DFT results

Compound & Functional & Volume [Å³/atom] & experiment \\
\hline
2H-tungsten diselenide & rev-vdW-DF2 & 20.6 & volume 20.26 Å³/atom (diffraction) \\